Computed values

Q: What does GGA-PBE give for ZrSn2GeSi2N8 (Pm) (-1.5% uniaxial strain along [001])?
A: The lattice constant a is 8.345 Å, the b lattice parameter is 3.211 Å, the unit cell dimension c is 8.338 Å, the calculated density is 4.807 g/cc, the mean nearest-neighbor separation is 1.854 Å and the smallest first-neighbour distance of germanium is 1.836 Å.

Task: estimate the rVV10 result for WNbS2Te2 (P3m1).
Answer: lattice constant a 3.479 Å, unit cell dimension c 13.33 Å, calculated density 7.084 g/cc, mean nearest-neighbor separation 2.588 Å, smallest first-neighbour distance of tungsten 2.480 Å and longest W–neighbour distance in the first coordination sphere 2.769 Å

Task: estimate the PBE+D3(BJ) result for trigonal ordered In₀.₅Ga₀.₅S₀.₂₅Se₀.₇₅ (P3m1) (+3% biaxial strain in the (0001) plane).
Answer: lattice constant a 3.969 Å, unit cell dimension c 15.97 Å, calculated density 4.863 g/cc, mean nearest-neighbor separation 2.567 Å, smallest first-neighbour distance of sulfur 2.553 Å and longest S–neighbour distance in the first coordination sphere 2.553 Å

Task: estimate the r²SCAN result for orthorhombic ordered PdSn₀.₅Ge₀.₅ (Pmn2₁) (-2% uniaxial strain along [100]).
Answer: lattice constant a 3.557 Å, b lattice parameter 6.222 Å, unit cell dimension c 6.407 Å, calculated density 9.467 g/cc, mean nearest-neighbor separation 2.581 Å and smallest first-neighbour distance of tin 2.687 Å

Q: What does GGA-PBEsol give for Pb6S3Se2Te (P4/mmm) (at 1 GPa)?
A: The lattice constant a is 4.271 Å, the unit cell dimension c is 18.08 Å, the calculated density is 8.182 g/cc, the mean nearest-neighbor separation is 2.984 Å, the smallest first-neighbour distance of selenium is 2.957 Å and the longest Se–neighbour distance in the first coordination sphere is 3.020 Å.

Q: What does GGA-PBEsol give for tetragonal ordered Sn₀.₅Ge₀.₅ (I-4m2) (at 4 GPa)?
A: The lattice constant a is 5.361 Å, the unit cell dimension c is 2.983 Å, the calculated density is 7.412 g/cc, the mean nearest-neighbor separation is 2.782 Å and the d_min(Sn–any atom) is 2.782 Å.

Q: What does GGA-PBE give for InBNP (R3m)?
A: The lattice constant a is 3.395 Å, the unit cell dimension c is 17.02 Å, the calculated density is 5.004 g/cc and the mean nearest-neighbor separation is 1.823 Å.

Task: estimate the GGA-PBE result for orthorhombic Li₂PdO₂ (Immm).
Answer: lattice constant a 3.026 Å, b lattice parameter 3.791 Å, unit cell dimension c 9.265 Å, calculated density 4.758 g/cc and mean nearest-neighbor separation 1.969 Å
Measurements on it find a = 2.975, b = 3.74, c = 9.354 Å (diffraction, on the paper's own axes) and a density of 4.85 g/cm³ (Li2CuO2 type, single crystal, X-ray density, single-crystal X-ray diffraction).

Q: What does GGA-PBE give for monoclinic MgZn₅S₆ (Cm) (+2% uniaxial strain along [001])?
A: The lattice constant a is 14.27 Å, the b lattice parameter is 3.859 Å, the unit cell dimension c is 9.429 Å, the calculated density is 3.614 g/cc, the mean nearest-neighbor separation is 2.371 Å and the smallest first-neighbour distance of sulfur is 2.360 Å.

Task: estimate the GGA-PBEsol result for monoclinic VNbAs₂Cl₂ (P2/m) (+1% biaxial strain in the (010) plane).
Answer: lattice constant a 5.968 Å, b lattice parameter 3.247 Å, unit cell dimension c 6.545 Å, calculated density 5.240 g/cc, mean nearest-neighbor separation 2.452 Å and smallest first-neighbour distance of chlorine 2.382 Å

Q: What does GGA-PBE give for RbPb2PBr2 (P-6m2) (-1% biaxial strain in the (0001) plane)?
A: The lattice constant a is 4.258 Å, the unit cell dimension c is 12.63 Å, the calculated density is 5.784 g/cc, the mean nearest-neighbor separation is 3.179 Å, the smallest first-neighbour distance of bromine is 3.373 Å and the longest Br–neighbour distance in the first coordination sphere is 3.376 Å.

Q: What does r²SCAN give for rhombohedral FePdNi₂ (R3m) (-1% uniaxial strain along [0001])?
A: The lattice constant a is 2.614 Å, the unit cell dimension c is 24.68 Å, the calculated density is 9.540 g/cc, the mean nearest-neighbor separation is 2.501 Å, the smallest first-neighbour distance of palladium is 2.614 Å and the longest Pd–neighbour distance in the first coordination sphere is 2.639 Å.

Q: What does r²SCAN give for tetragonal LaC₂?
A: The lattice constant a is 3.951 Å, the unit cell dimension c is 6.570 Å, the calculated density is 5.276 g/cc and the mean nearest-neighbor separation is 1.740 Å.
As measured, it has a = 3.94, c = 6.572 Å (body-centred tetragonal) and a density of 5.35 g/cm³ (293 K).

Q: What does r²SCAN give for Hf5C4N (R-3m)?
A: The lattice constant a is 3.265 Å, the unit cell dimension c is 39.90 Å, the calculated density is 12.91 g/cc, the mean nearest-neighbor separation is 2.279 Å, the smallest first-neighbour distance of nitrogen is 2.327 Å and the longest N–neighbour distance in the first coordination sphere is 2.327 Å.

Task: estimate the rev-vdW-DF2 result for orthorhombic ordered PbS₀.₇₅Se₀.₂₅ (Imm2).
Answer: lattice constant a 4.173 Å, b lattice parameter 8.671 Å, unit cell dimension c 11.79 Å, calculated density 7.815 g/cc and mean nearest-neighbor separation 2.746 Å

Task: estimate the GGA-PBE result for Zn4SSeTe2 (Pm) (at 1.5 GPa).
Answer: lattice constant a 5.789 Å, b lattice parameter 4.128 Å, unit cell dimension c 8.277 Å, calculated density 5.270 g/cc and mean nearest-neighbor separation 2.449 Å